Computed values

| compound | space group | case | theory | remark | result | expt. |
|---|---|---|---|---|---|---|
| tetragonal PTO | - | (110) biaxial strain, ε = -1.5% | DFT (PBEsol) | - | ΔE vs. the undeformed cell 4.010 meV atom⁻¹; average in-plane stress (σ$_{xx}$ + σ$_{yy}$)/2 (tensile > 0) -3.158 GPa | - |
| YSc2In2N5 | R3m | - | DFT (r2SCAN) | - | volume 13 Å^3/atom | - |
| cubic Ti$_6$Co$_{16}$SiAs$_6$ | No. 225 | - | DFT (PBE) | - | formation energy from the elements -0.4 eV per atom | - |
| scheelite zirconium germanate | - | (110) biaxial strain, ε = -1.2% | rigid-ion Morse (force field) | - | volume 10 Å^3/atom | unstrained ZrGeO4 (I41/a): volume 10.41 Å³/atom (diffraction) |
| CrCl3 | P3212 | - | PBE0 | - | net magnetization 0.8 Bohr magnetons per atom | CrCl3 (rhombohedral low-temperature phase, R-3): saturation moment per atom 0.75 μB (in a saturating field, 2 K, magnetization) |
| rhombohedral RuCo$_3$Si$_8$ | No. 166 | +2.4% equibiaxial strain in (0001), other strain components zero | DFT (r2SCAN) | - | density of states within about 0.4 eV of the Fermi energy 0.366 states/eV per atom; ΔE vs. the undeformed cell 19.48 meV atom⁻¹; average in-plane stress (σ$_{xx}$ + σ$_{yy}$)/2 (tensile > 0) 9.421 GPa | - |
| WMoSe6 | P4/mmm | - | PET-OMAD-S (machine-learned potential) | without LO-TO splitting | highest optical phonon frequency at Γ 264 cm⁻¹ | - |
| trigonal Mo$_4$STe$_7$ | No. 156 | (0001) biaxial strain, ε = -1.2% | rev-vdW-DF2 | - | unit-cell parameter a 3.446 Å; c 27.86 Å; calculated density 7.588 g cm⁻³; mean nearest-neighbour distance 2.675 Å; shortest Te–neighbor distance in the first coordination shell 2.715 Å; maximum distance from Te to its first-shell neighbors 2.733 Å | - |
| trigonal HfZrTiTe$_6$ | No. 156 | +1.5% equibiaxial strain in (0001), other strain components zero | PBE+D3(BJ) | - | density of states within about 0.2 eV of the Fermi energy 0.379 states/eV per atom; ΔE vs. the undeformed cell 3.464 meV atom⁻¹; average in-plane stress (σ$_{xx}$ + σ$_{yy}$)/2 (tensile > 0) 1.353 GPa | - |
| tetragonal WMoO$_6$ | No. 129 | (110) biaxial strain, ε = -0.5% | PET-MAD-S 1.6 (machine-learned potential) | - | volume 14 Å^3/atom | - |
| spinel cobalt chromite | No. 227 | - | rSCAN | - | largest atomic spin magnetic moment 2.823 Bohr magnetons | - |
| tetragonal CdSnO$_2$ | No. 99 | - | rev-vdW-DF2 | - | volume 17 Å^3/atom | - |
| L12 Fe$_3$Ga | - | -1.5% uniaxial deformation along [001] | WC | - | net magnetization 1.7 Bohr magnetons per atom | - |
| GeSi2 | P-3m1 | - | GFN1-xTB (tight binding) | - | G$_H$ 41.56 GPa; Young's modulus E in the Hill approximation 106.4 GPa; elastic stiffness constant C$_{11}$ 142.6 GPa; elastic stiffness constant C$_{12}$ 53.04 GPa; elastic stiffness constant C$_{13}$ 46.50 GPa; elastic stiffness constant C$_{33}$ 148.6 GPa | - |
| cubic CsPbBr3 | Pm-3m | +3% uniaxial strain along [110], other dimensions held | DFT (PBEsol) | - | ΔE vs. the undeformed cell 3.400 meV atom⁻¹; uniaxial stress (tension positive) 0.915 GPa | - |
| MoP | I41md | - | DFT (PBEsol) | - | elastic stiffness constant C$_{13}$ 167.6 GPa; elastic stiffness constant C$_{33}$ 326.5 GPa; elastic stiffness constant C$_{44}$ 111.8 GPa; ν$_H$ 0.284; v$_L$ (polycrystal) 7.345 km/s; speed of sound (shear waves, polycrystal) 4.036 km/s | - |